First-principles data

We ran RPA@r2SCAN on Pd2InTi (space group P4/mmm) and found that its formation energy is -0.6 eV per atom. We ran SOGGA on MnCo (space group P4/mmm) and found that its density of states within about 0.4 eV of the Fermi level is 1.347 states/eV per atom, its spin polarisation near the Fermi level is 20.59 % and its largest spin moment on one atom is 0.833 μB. We ran PBEsol on trigonal GaAl5SbAs5 (space group P3m1, trigonal) (-4.5% isotropic strain within the (0001) plane) and found that its lowest optical phonon at the zone centre (negative if imaginary) is 33.07 cm⁻¹. We ran PBEsol on tetragonal SrAgSi3 (space group I4mm, tetragonal) and found that its volume is 19 Å³ per atom. When hexagonal ZrTi5O6 (space group P-62m, hexagonal) is calculated with PBEsol, the bulk modulus is 230 GPa. We ran LDA on tetragonal LaIrGeN (space group P4/nmm, tetragonal) and found that its density of states within about 0.2 eV of the Fermi level is 0.362 states/eV per atom. We ran PBEsol on NbV2Si6 (space group C222) and found that its lowest optical phonon at the zone centre (negative if imaginary) is 150.1 cm⁻¹. When AlB4N5 (space group I-4m2) (+2% uniaxial strain along [110]) is calculated with PBEsol, the energy relative to the unstrained cell is 4.166 meV/atom and the uniaxial stress, positive in tension is 10.35 GPa. When trigonal SrNbSbO6 (space group P312, trigonal) is calculated with HSE06, the calculated band gap is 4.3 eV. We ran r2SCAN on Pt3Cu (space group Cmmm) and found that its resistivity at 300 K is 6 μΩ cm. We ran MACE-MPA-0 (machine-learned potential) on rock-salt ZrO (space group Fm-3m, cubic) and found that its volume is 13 Å³ per atom. In the lab, ZrO (Fm-3m) shows a volume of 12.33 Å³/atom (diffraction). When monoclinic MgPb2Br5Cl (space group Cm, monoclinic) is calculated with PBEsol, the formation energy is -1.3 eV per atom.